Simulation summary

Task: estimate the PET-OMat-S (machine-learned potential) result for Cu2Mg2Ba in I4/mmm (uniaxial strain ∥ [001]: -0.75%) (remark: without LO-TO splitting).
Answer: top optical phonon 228 cm⁻¹

Q: What does vdW-DF2 give for L12 Pd3Sn in Pm-3m (remark: without LO-TO splitting)?
A: The top optical phonon is 158 cm⁻¹.

Q: What does GGA-PBEsol give for Ba3P2O2Se6 in P-3m1 (+0.75% biaxial strain in the (0001) plane) (remark: without LO-TO splitting)?
A: The top optical phonon is 1053 cm⁻¹.

Q: What does GGA-PBEsol give for Zr3ZnPtNiAl3 in P-6 (remark: without LO-TO splitting)?
A: The top optical phonon is 354 cm⁻¹.

Task: estimate the PET-OMat-S (machine-learned potential) result for Ba3La in Fm-3m (remark: without LO-TO splitting).
Answer: top optical phonon 75 cm⁻¹

Q: What does GGA-PBEsol give for Ag2Hf in P4/nmm (remark: without LO-TO splitting)?
A: The top optical phonon is 170 cm⁻¹.

Q: What does GGA-PBEsol give for Cu4As in I4/m (uniaxial strain ∥ [110]: -2.4%) (remark: without LO-TO splitting)?
A: The top optical phonon is 216 cm⁻¹.

Q: What does PET-OMat-S+D3(BJ) (machine-learned potential) give for Al2IClBr4 in P1 (remark: without LO-TO splitting)?
A: The top optical phonon is 376 cm⁻¹.

Q: What does GGA-PBEsol give for Au2BaO2 in I4_1/amd (remark: without LO-TO splitting)?
A: The top optical phonon is 543 cm⁻¹.

Q: What does GGA-PBEsol give for Al3InP2As2 in R3m ((0001) plane strained biaxially by +2%, remaining dimensions unchanged) (remark: without LO-TO splitting)?
A: The top optical phonon is 430 cm⁻¹.

Experiment gives unstrained ZnS (F-43m) a highest zone-centre phonon of 277 cm⁻¹ (Raman scattering at room temperature).
Q: What does r²SCAN+D3(BJ) give for 4H-zinc sulfide in P6_3mc (sheared by +6.75% between the [1-100] and [11-20] axes) (remark: without LO-TO splitting)?
A: The top optical phonon is 347 cm⁻¹.

Q: What does PET-OMat-S (machine-learned potential) give for ordered Ga0.5Al0.5Sb in Pmn2_1 (remark: without LO-TO splitting)?
A: The top optical phonon is 302 cm⁻¹.

Task: estimate the r2SCAN meta-GGA result for lanthanum tungsten nitride in P2_1/m (remark: without LO-TO splitting).
Answer: top optical phonon 953 cm⁻¹

In the lab, S (orthorhombic (rhombic), Fddd) shows a highest zone-centre phonon of 477 cm⁻¹ (100 K, Raman-active Ag internal mode, Raman scattering).
Task: estimate the rVV10 result for S in P3221 (remark: doubtful: it relaxed to a cell whose proportions differ from the given one's by over 8%; without LO-TO splitting).
Answer: top optical phonon 472 cm⁻¹

Task: estimate the SevenNet-l3i5 (machine-learned potential) result for AgRuGa in Pmmm (remark: without LO-TO splitting).
Answer: top optical phonon 304 cm⁻¹

Q: What does PET-MAD-S 1.6+D3(BJ) (machine-learned potential) give for Zn5MgS3Se3 in P3m1 (remark: without LO-TO splitting)?
A: The top optical phonon is 376 cm⁻¹.

Task: estimate the GGA-PBEsol result for ordered InAs0.8Sb0.2 in I-4m2 (uniaxial strain ∥ [001]: +2.4%) (remark: without LO-TO splitting).
Answer: top optical phonon 217 cm⁻¹

Q: What does GGA-PBEsol give for SnMgCa in P4/nmm (remark: without LO-TO splitting)?
A: The top optical phonon is 257 cm⁻¹.

Task: estimate the MACE-MPA-0 (machine-learned potential) result for hcp Cd in P63/mmc (remark: without LO-TO splitting).
Answer: top optical phonon 85 cm⁻¹

Q: What does r2SCAN meta-GGA give for TiCuCoAl in F-43m (remark: doubtful: a missing or small moment may come from starting with too little spin, or none; without LO-TO splitting)?
A: The top optical phonon is 325 cm⁻¹.

Q: What does PET-MAD-S 1.6+D3(BJ) (machine-learned potential) give for PbCaF4 in P4/mmm (remark: without LO-TO splitting)?
A: The top optical phonon is 363 cm⁻¹.

Q: What does SevenNet-0 (machine-learned potential) give for Ba2CdSbO6 in Fm-3m (remark: without LO-TO splitting)?
A: The top optical phonon is 620 cm⁻¹.

Q: What does r²SCAN+D3(BJ)-ATM give for Al4ScP3Se3 in Pmm2 (remark: without LO-TO splitting)?
A: The top optical phonon is 444 cm⁻¹.

Task: estimate the r2SCAN meta-GGA result for Ga3Al2N4P in R3m (-1% biaxial strain in the (10-10) plane) (remark: without LO-TO splitting).
Answer: top optical phonon 769 cm⁻¹